DFT results

crystal, symmetry, case, method, remark, computed minimum direct energy gap [eV], experiment
ordered W0.25Mo0.75S2, Pmm2, +3.6% shear strain between [100] and [010], GFN1-xTB (tight binding), doubtful: it relaxed to a cell whose proportions differ from the given one's by over 8%, 1.253, -
cubic aluminum antimonide, -, "+4.5% biaxial strain in the (111) plane, other dimensions held", PBE0, -, 1.985, "AlSb (F-43m): smallest direct gap 2.22 eV (single crystal, 300 K, p-type, electroreflectance)"
GaAl2P2N, P3m1, -, HSE06, -, 0.515, -
PTeBiSe2, -, 2D slab, HSE06, -, 0.885, -
barium sulfide (BaS), P6_3/mmc, started as wurtzite, HSE03, -, 3.340, "BaS (NaCl type, Fm-3m): smallest direct gap 3.94 eV (single crystal, 2 K, direct gap at X point)"
ordered Al0.75In0.25P, P-43m, "+1% biaxial strain in the (001) plane, other dimensions held", PBEsol, -, 1.606, -
HfZrO4, Pc, -, HSE06@PBE, -, 6.247, -
Ge2CO6, C222, on the lattice of Si2CO6, PBE, -, 3.832, -
YScGa2O6, P2_1/c, -, PBEsol, -, 2.266, -
4H-zinc sulphide, -, "+3.6% biaxial strain in the (0001) plane, other dimensions held", HSE06@PBE, -, 2.770, "unstrained ZnS (4H, P63mc): band gap 3.85 eV"
Hf2TiSiO8, I-4m2, +2.4% shear strain between [110] and [001], HSE06, -, 5.545, -
Al3As2Sb, I-4m2, +2% biaxial strain in the (001) plane, GW (G₀W₀@PBE), -, 1.693, -
scandium aluminate (ScAlO3), R3c, +1.5% biaxial strain in the (0001) plane, HSEsol, -, 6.643, -
ordered SnS0.5Se1.5, P-3m1, +1% biaxial strain in the (0001) plane, HSE06@PBE, -, 1.647, -
zinc metastannate (ZnSnO3), R32, +1.2% biaxial strain in the (0001) plane, HSE06@PBE, -, 2.742, "unstrained ZnSnO3 (R-3): optical gap 3.7 eV (at an unstated temperature, by optical absorption)"
rocksalt lithium hydride, -, -, LDA, -, 2.559, -
PbAl2HfO6, R32, on the lattice of BaAl2HfO6, HSE06@PBE, -, 4.668, -
zinc metagermanate (ZnGeO3), C2/m, -, HSEsol, -, 3.008, -
zincblende aluminum phosphide, -, -, HSE06@PBE, -, 4.140, smallest direct gap 3.62 eV (experimental value from Madelung's handbook)
ordered Cd0.2Hg0.2Zn0.6Te, Cm, +3% uniaxial strain along [001], PBE+D4, -, 0.440, -
Sr2H2ClBr, P4mm, +0.8% uniaxial strain along [100], HSE06@PBE, -, 5.045, -
beta-silicon nitride, P6_3/m, -2.25% biaxial strain in the (10-10) plane, HSE06@PBE, -, 6.341, "unstrained Si3N4 (Fd-3m): band gap 4.85 eV (powder, soft X-ray emission and absorption)"
sodium lanthanum titanate (NaLaTi2O6), I-42m, -, LDA, -, 2.067, -
In2GaP3, Imm2, -, HSE06@PBE, -, 1.544, -